Simulation summary

Experimentally, YSb (Fm-3m) has a volume of 29.28 Å³/atom (diffraction). At the PET-OMAD-S (machine-learned potential) level, rock salt yttrium antimonide [Fm3̄m] shows a volume of 28.6 Å³/atom. According to PBEsol, wurtzite cadmium sulphide has a lowest optical phonon at the zone centre (negative if imaginary) of 44.15 cm⁻¹. At the CHGNet 0.3.0 (machine-learned potential) level, the zirconium molybdenum phosphide ZrMoP [P6̄2m] shows a volume of 16.2 Å³/atom. According to PBEsol, a sheet of GeBi2S2Te2 (+3.2% uniaxial strain in its plane, at right angles to a shortest lattice vector, other dimensions held) has a lowest optical phonon at the zone centre (negative if imaginary) of 35.94 cm⁻¹. According to PBE+SOC, the hafnium molybdenum nitride Hf₂MoN₃ [Immm] (under 12 GPa) has a theoretical band gap of 0.00 eV. At the r²SCAN level, intermetallic Ta₂WMo₃ [Amm2] (+2.25% [001]/[100] shear strain) shows a density of states within about 0.2 eV of the Fermi level of 0.480 states/eV per atom, an energy relative to the unstrained cell of 3.000 meV/atom and a shear stress of 2.606 GPa. At the GLLB-SC level, HfN₄Si₂ [R3m] ((112̄0) plane strained biaxially by -3%, remaining dimensions unchanged) shows a theoretical band gap of 4.24 eV. At the PBE level, Br₄GePb [C2/m] (remark: without LO-TO splitting) shows a top optical phonon of 115 cm-1. At the PBEsol level, intermetallic MoAg [Cmmm] (ε_[001] = +1%, uniaxial) shows a longest distance from Ag to its first shell of neighbours of 2.968 Å and a mean transverse strain of -0.282 %. Experimentally, NOTa (P21/c) has a = 4.967, b = 5.035, c = 5.183 Å (baddeleyite (monoclinic), 300 K, powder XRD, on the paper's own axes). According to LDA, baddeleyite-type NOTa has a lattice constant a of 4.929 Å, a lattice constant b of 5.004 Å, a lattice constant c of 5.150 Å, a density of 11.20 g/cm³, a mean distance to the nearest neighbour of 2.014 Å and a β of the conventional cell of 99.87 °. At the PBEsol level, the tin silicide SnSi₂ [I4̄m2] ((001) plane strained biaxially by -1.5%) shows a lattice constant a of 4.039 Å, a lattice constant c of 17.66 Å, a density of 4.032 g/cm³, a mean distance to the nearest neighbour of 2.472 Å, a shortest distance from Sn to its first shell of neighbours of 2.549 Å and a longest distance from Sn to its first shell of neighbours of 2.560 Å. According to WC, intermetallic TaAl [P4/mmm] has a volume of 16.5 Å³/atom. According to PBEsol, AsMg₃P [Pmm2] ((010) plane strained biaxially by -3%) (remark: doubtful) has a static permittivity of 12.6. At the PET-MAD-S 1.6 (machine-learned potential) level, the hafnium molybdenum nitride HfMo₃N₄ [P3̄m1] (+6.75% [11̄00]/[0001] shear strain) shows an energy relative to the unstrained cell of 35.43 meV/atom and a shear stress of 16.33 GPa. According to TPSS, the iridium indium phosphide IrInP [F4̄3m] (using the IrInAs cell parameters) has a density of states within about 0.2 eV of the Fermi level of 0.559 states/eV per atom and a mean Fermi velocity of 5.486 10⁵ m/s. At the MACE-MPA-0 (machine-learned potential) level, WTiCAl [R3m] shows an energy of formation of -0.43 eV/atom.